DFT results

At the r2SCAN level, Ca1 O9 Sr2 Ti3 (P4/mmm) (pressure: 4.5 GPa) (remark: doubtful) shows a directional harmonic mean hole mass ⟨1/m_h*⟩⁻¹ of 1.133 m_0. According to PBEsol, manganese selenide (Cmc21) has a mass density of 4.817 g cm⁻³, a ⟨d_NN⟩ of 2.457 Å, a cell length a of 4.053 Å, a lattice parameter b of 6.834 Å, a c of 6.666 Å and an average of the 4 shortest interatomic distances from the Se site of 2.466 Å. In experiments on MnSe (Fm-3m), the density is 5.59 g/cm³. At the PBE+U level, Ba4 Cr3 O10 (I4/mmm) shows a V/N of 13.8 A^3/atom. At the LDA level, C1 N4 Ti5 (R-3m) (at the lattice parameters of Hf5CN4) shows a D(E) averaged from about 0.2 eV below to about 0.2 eV above E_F of 0.496 states/eV per atom. According to PBEsol, HfO2 (P42/nmc) has a cell length a of 3.567 Å, a c of 5.166 Å, a mass density of 10.63 g cm⁻³ and a ⟨d_NN⟩ of 2.061 Å. Experiment gives HfO2 (tetragonal, P42/nmc) a density of 10010 kg/m³. At the SevenNet-l3i5 (machine-learned potential) level, Ba1 Bi2 Ru1 (I4/mmm) shows an elastic modulus C44 of 12.44 GPa, a polycrystalline Poisson's ratio ν (Hill average) of 0.346, a longitudinal sound velocity v_l (polycrystalline) of 2.786 km/s, a transverse acoustic velocity v_T in polycrystalline form of 1.351 km/s and a Debye temperature (elastic) of 141.7 K. At the PBEsol level, Fe1 Nb1 S4 (Cmmm) shows a D(E) averaged from about 0.4 eV below to about 0.4 eV above E_F of 0.696 states/eV per atom and a largest local spin magnetic moment μ_spin of 1.183 Bohr magnetons. According to PET-MAD-S 1.6 (machine-learned potential), F6 In1 Na2 Sc1 (Fm-3m) has a heat of formation of -3.03 eV per atom. At the r2SCAN level, Ga3 Lu1 O6 (Cm) shows a calculated VBM–CBM gap of 2.88 eV. According to r2SCAN, zinc blende mercury selenide (F-43m) (ε_biax = +2.4% in the (111) plane) has a V/N of 30.3 A^3/atom. Experimentally, unstrained HgSe (F-43m) has a volume of 28.15 Å³/atom (diffraction). According to PBEsol, Cu1 Hg1 S1 Te1 (P3m1) has a V/N of 24.6 A^3/atom. At the LAK level, Au1 Bi1 H4 (Cmmm) (pressure: 4 GPa) shows a calculated VBM–CBM gap of 0.00 eV. According to PET-OMAD-S (machine-learned potential), CdZnTe2 (R-3m) has a V/N of 24.7 A^3/atom. At the PBE+D3(BJ) level, Mo2 S1 Se7 W2 (Pm) shows a V/N of 19.4 A^3/atom. At the MACE-MPA-0 (machine-learned potential) level, Ge2 S1 Te1 (Cm) (ε_biax = -1.5% in the (100) plane) shows a V/N of 24.6 A^3/atom. At the LDA level, potassium triselenide (Cmc21) (ε_biax = -3% in the (010) plane) shows a lowest optical phonon frequency at Γ (imaginary shown as negative) of 63.24 1/cm. At the SCAN level, WSiO4 (F-43m) (at 1.5 GPa) shows a D(E) averaged from about 0.2 eV below to about 0.2 eV above E_F of 0.839 states/eV per atom. According to PBEsol, Hf1 Mo1 N2 (P-6m2) (pressure: 5 GPa) has a V/N of 10.5 A^3/atom. According to PW91, I4 Li1 Na3 (P-43m) has an electron effective mass of 0.36 m_0. At the LDA level, Au1 Cu1 Sn2 (R-3) (ε_biax = -1% in the (0001) plane) shows a perpendicular strain ε_⊥ along the (0001) normal of 0.889 %. According to LDA, La2ScAlO6 (C2/m) has an electron effective mass of 0.85 m_0. At the r2SCAN level, cubic Rb3Bi (+0.75% [111] uniaxial strain) shows a cell length a of 9.018 Å, a mass density of 4.215 g cm⁻³, a ⟨d_NN⟩ of 3.897 Å, a shortest Bi–neighbor distance in the first coordination shell of 3.897 Å, a distance from bismuth to the furthest atom in its first coordination sphere of 3.929 Å and a mean transverse strain ε_trans of -0.083 %. In experiments on unstrained Rb3Bi (Fm-3m), a = 8.98 Å (powder, X-ray diffraction). In experiments on unstrained Rb3Bi (cubic, Fm-3m), the density is 4.27 g/cm³ (X-ray density). At the PBEsol level, Ge2SnSiO8 (Pm) shows a shortest Ge–neighbor distance in the first coordination shell of 1.894 Å and a distance from germanium to the furthest atom in its first coordination sphere of 1.921 Å. At the HSE06@PBE level, PbAl2HfO6 (Imm2) shows a calculated VBM–CBM gap of 4.48 eV.